{"compound": "AlTi", "space_group": "R-3m", "method": "LDA", "V/N [Å³ per atom]": 15.7}
{"compound": "Cl6Cs2InLi", "space_group": "P4/mmm", "method": "HSE06@PBE", "calculated band-gap energy [eV]": 2.28}
{"compound": "HfO6Sr2Zr", "space_group": "I4/m", "method": "revTPSS", "remark": "doubtful", "directional harmonic mean hole mass ⟨1/mh*⟩⁻¹ [m₀]": 2.463}
{"compound": "Co4InPb4", "space_group": "Fmmm", "method": "PBE", "largest atomic spin magnetic moment [Bohr magnetons]": 0.550}
{"compound": "ordered Cd0.1Zn0.9", "space_group": "Amm2", "system": "+0.75% biaxial strain parallel to (001)", "method": "PBEsol", "⟨σ∥⟩ (tension positive) [GPa]": 0.851}
{"compound": "Br5Cs3Mn", "space_group": "I4/mcm", "method": "TPSS", "calculated band-gap energy [eV]": 3.42}
{"compound": "YInSnMoS8", "space_group": "I-4m2", "system": "at 4.5 GPa", "method": "vdW-DF2", "V/N [Å³ per atom]": 26.1}
{"compound": "RuCo2NiSi8", "space_group": "C2/m", "system": "at 12 GPa", "method": "PBE", "d_max from Ni to its first coordination shell [Å]": 2.335, "ΔV/V [%]": -5.909}
{"compound": "α-BLiO2", "system": "-1% biaxial strain parallel to (001)", "method": "r²SCAN", "V/N [Å³ per atom]": 9.2, "measured": "unstrained BLiO2 (P21/c): volume 9.26 Å³/atom (diffraction)"}
{"compound": "HfO2", "space_group": "P4_2/nmc", "system": "pressurized to 4 GPa", "method": "PBEsol", "cell parameter a [Å]": 3.535, "length of lattice vector c [Å]": 5.086, "crystal density [g/cc]": 11.00, "average nearest-neighbor distance [Å]": 2.056, "shortest O–X distance (X in the first shell) [Å]": 2.056, "d_max from O to its first coordination shell [Å]": 2.056, "measured": "HfO2 (phase not stated) at ambient pressure: density 10.108 g/cm³ (X-ray diffraction)"}
{"compound": "BaSrHfTiO6", "space_group": "Pmmm", "system": "-2% uniaxial strain along [001]", "method": "PBE+U", "strain energy [meV per atom]": 4.583, "uniaxial stress (+ tensile, − compressive) [GPa]": -5.369}
{"compound": "ordered Zr0.5Ti0.5O2", "space_group": "Cm", "system": "+0.8% axial strain in the [010] direction", "method": "PET-OMAD-S (machine-learned potential)", "strain energy [meV per atom]": 0.465, "uniaxial stress (+ tensile, − compressive) [GPa]": 1.395}
{"compound": "WMoS2Se2", "space_group": "Pm", "system": "-0.5% biaxial strain in the (001) plane", "method": "HSE06@PBE", "calculated minimum direct band gap [eV]": 1.591, "measured": "WMoS2Se2 (alloy, P63/mmc): optical gap 1.74 eV (nanostructure, UV-Vis absorbance)"}
{"compound": "zinc-blende GaAs", "space_group": "F-43m", "system": "+0.75% biaxial strain in the (110) plane", "method": "PBE0", "calculated minimum direct band gap [eV]": 1.315, "measured": "unstrained GaAs (F-43m): band gap 1.4 eV (300 K)"}
{"compound": "CoNiPt2Si4", "space_group": "Pm", "method": "rev-vdW-DF2", "remark": "doubtful: the average over energy may be far from the value at the Fermi level itself, and can even change the other way", "mean density of states in a window of roughly ±0.2 eV centred on EF [states/eV per atom]": 0.302}
{"compound": "cubic perovskite F3KMn", "space_group": "Pm-3m", "method": "PBEsol", "Debye temperature derived from elastic moduli [K]": 392.0, "measured": "Debye temperature 408.7 K (perovskite, single crystal, 298 K, from elastic constants, from Hill average velocities, ultrasonic pulse)"}
{"compound": "AlCu3In2O6", "space_group": "C2/m", "method": "PBEsol", "shortest In–X distance (X in the first shell) [Å]": 2.154, "d_max from In to its first coordination shell [Å]": 2.177}
{"compound": "GaGe2SbTe5", "space_group": "P3m1", "system": "-1.5% biaxial strain parallel to (0001)", "method": "PBE", "remark": "doubtful", "mean density of states in a window of roughly ±0.2 eV centred on EF [states/eV per atom]": 0.326}
{"compound": "SnCO4", "space_group": "I-4", "system": "-2.4% biaxial strain in the (001) plane", "method": "PBE", "cell parameter a [Å]": 4.726, "length of lattice vector c [Å]": 6.969, "crystal density [g/cc]": 4.155, "average nearest-neighbor distance [Å]": 1.502, "shortest Sn–X distance (X in the first shell) [Å]": 1.997, "d_max from Sn to its first coordination shell [Å]": 1.997}
{"compound": "FeCo3PtNi3", "space_group": "P-4m2", "method": "PET-OMat-S (machine-learned potential)", "enthalpy of formation [eV per atom]": -0.04}
{"compound": "zinc-blende BeSe", "method": "MACE-MPA-0 (machine-learned potential)", "V/N [Å³ per atom]": 17.8}
{"compound": "W2MoCo", "space_group": "Fm-3m", "system": "+1.6% uniaxial strain along [111]", "method": "EAM (force field)", "strain energy [meV per atom]": 3.599, "uniaxial stress (+ tensile, − compressive) [GPa]": 4.702}
{"compound": "LiNaNi2O4", "space_group": "Imma", "method": "PBE+U", "enthalpy of formation [eV per atom]": -1.41}
{"compound": "ordered Sn0.5Si0.5C", "space_group": "P-4m2", "system": "+0.8% biaxial strain parallel to (001)", "method": "PBE", "remark": "without LO-TO splitting", "highest phonon wavenumber at q = 0 (without LO–TO splitting) [cm-1]": 678}